Compound; Space group; Method; Average volume per atom [Å^3/atom]; experiment
rock-salt NbC; Fm-3m; r2SCAN; 11.2; volume = 11.16 Å³/atom (diffraction)
Ga4Te5S; P1, triclinic; PBE; 31.7; -
TaZrN2; P-6m2, hexagonal; PET-OMAD-S (machine-learned potential); 11.0; -
Ag3Ca3AsP2; P-62m, hexagonal; r2SCAN; 20.4; -
In4GaAlAs2P4; Cm; LAK; 25.6; -
ZnHgSe2; P3m1, trigonal; Stillinger-Weber (force field); 25.3; -
Ga3AlIn2N6; Cm, monoclinic; PBEsol+D3(BJ); 12.4; -
InGa2N3; Cmc21; PBEsol; 12.6; -